Calculated properties

tetragonal Sc3CO2 (I4/mmm, no. 139), (110)-oriented surface; DFT-r2SCAN; E_surf 1.14 J m-2
tetragonal Ra3In2O5I2 (I4/mmm, no. 139); DFT-HSE06; calculated band gap Eg 2.10 eV
CuGaS2, doped with 10^19.5 cm⁻³ Be, grown at 600 °C with anion share 1 and copper share 1; our DFT code (r²SCAN); log₁₀(compensating charge density/cm⁻³) 15.51; thermodynamic supersaturation -0.296 eV
Be3Ga7AlI16 (P1), (20-1) surface, against: Si; band alignment (HSE06, as a correction to r²SCAN+rVV10); ΔEc relative to Si (HSE06, lowest-energy surface) 1.44 eV; HSE06 hole injection barrier from silicon at the most stable surface 0.30 eV; min(CBO, VBO) vs. Si (HSE06) 0.30 eV
hexagonal RbBr2F (P-6m2, no. 187); an optimally tuned hybrid (PBE-based, with a spin-orbit correction); offset of the lowest direct gap above the band gap, calculated with the optimally tuned hybrid 0.00 eV
rhombohedral Sc2AsI2 (R-3m, no. 166); optB86b-vdW; theoretical density 5.08 g/cc; decomposition energy ΔEd (compound minus competing phases) -78 meV atom⁻¹; N(EF) 0.35 per eV per atom
orthorhombic NiRh2Sb3Te3 (P2_12_12_1, no. 19); DFT-r2SCAN; volume 22.1 Å3/atom
SiC: 4H-SiC with 1 C, 2 N and 1 P added, and 3 Si removed, structure fa2999; our DFT code (PBEsol); energy relative to the starting structure -13.69 eV
ThCr2Si2-type SmIr2Si2; DFT-r2SCAN; theoretical density 11.71 g/cc; decomposition energy ΔEd (compound minus competing phases) -108 meV atom⁻¹; N(EF) 0.39 per eV per atom
orthorhombic Y5Ni2Si7 (Amm2, no. 38); DFT-r2SCAN; theoretical density 4.62 g/cc; decomposition energy ΔEd (compound minus competing phases) 81 meV atom⁻¹; cohesive energy (E_coh) 5.29 eV atom⁻¹; N(EF) 0.42 per eV per atom
Tl3AlF6 (I4/m); r²SCAN+rVV10; theoretical density 7.47 g/cc; cohesive energy (E_coh) 4.35 eV atom⁻¹
Si with 1×10¹⁷ cm⁻³ B at +0.4% strain; VASP (PBEsol) (remark: the next with an even envelope); next-level splitting 26.2 meV
rhombohedral Y2Al5C5 (R3m, no. 160); DFT-r2SCAN; E_f -0.35 eV atom⁻¹
cubic Sc2OsTl (Fm-3m, no. 225); r²SCAN+rVV10; net spin moment 0.00 μ_B/atom
ZrOsSi (P-62m); DFT-r2SCAN; volume 15.9 Å3/atom
monoclinic CuPO4 (C2/c, no. 15); r²SCAN+rVV10; volume 12.0 Å3/atom
tetragonal Ba2ZnN2 (I4/mmm, no. 139); r²SCAN+rVV10; theoretical density 5.52 g/cc; decomposition energy ΔEd (compound minus competing phases) -70 meV atom⁻¹; cohesive energy (E_coh) 3.81 eV atom⁻¹
Lu3InS6 (R3); DFT-r2SCAN; calculated band gap Eg 2.24 eV
monoclinic lithium magnesium germanate (Pc, no. 7); a hybrid's calculation of manganese's light (HSE06 ΔSCF on r²SCAN+U's structure, scaled to measurement); Eem(Mn²⁺) 2.27 eV
delafossite CuAlO2 (R-3m), start: r²SCAN; G0W0@r²SCAN; lowest direct r2SCAN+G0W0 bandgap 3.23 eV; smallest vertical gap minus band gap by single-shot GW on r2SCAN orbitals 0.11 eV
B1 europium sulphide; DFT-HSE06; calculated lowest direct bandgap 1.00 eV; theoretical density 5.73 g/cc; vs experiment: density 5.75 g/cm³ (cubic)
tetragonal UAsSe (P4/nmm, no. 129); DFT-r2SCAN (remark: the magnetic order is undecided); net spin moment 0.89 μ_B/atom; vs experiment: saturation moment per atom 0.43 μB (4.2 K, spontaneous moment from easy-axis magnetisation)
cubic LaCu (Pm-3m, no. 221), (110)-oriented surface; DFT-PBE; work function 2.75 eV
tetragonal AcPdSi (I4_1md, no. 109); DFT-r2SCAN; net spin moment 0.00 μ_B/atom
anti-ThCr2Si2-type La2BiO2, (105)-oriented surface; r²SCAN+rVV10; E_surf 1.05 J m-2
trigonal In2Ge3Te3O18 (P321, no. 150); DFT-HSE06; calculated band gap Eg 3.63 eV
F-Si(NH)-O-Si-H dimer structure at −1% strain; VASP (PBE, half hole); Si 2p CLS (right atom) 1.14 eV
orthorhombic YTeS (Cmce, no. 64); DFT-r2SCAN; volume 27.2 Å3/atom
10^16 cm⁻³ B-doped silicon grown at a temperature of 1200 °C; our DFT code (r²SCAN); log10 of the p-type carrier density in 1/cm³ 16.00; acceptor energy level 0.0274 eV; thermodynamic supersaturation -1.42 eV
tantalum-doped WSe2 with a dopant concentration of 10^19.3 cm⁻³, grown at 1100 °C and anion share 0.75; our DFT code (r²SCAN) (remark: an upper limit); log₁₀(compensating charge density/cm⁻³) 12
cubic Pd3Tl (Pm-3m, no. 221), H at an interstitial site; DFT-PBE; binding energy (BE) of one additional H atom 0.56 eV; partial atomic volume of a single added H atom 2.1 Å3; total magnetic moment of the cell with one extra H atom relative to the pristine cell 0.00 μB
rhombohedral stannic sulfide (R-3m, no. 166); HSE06+D3; volume 21.8 Å3/atom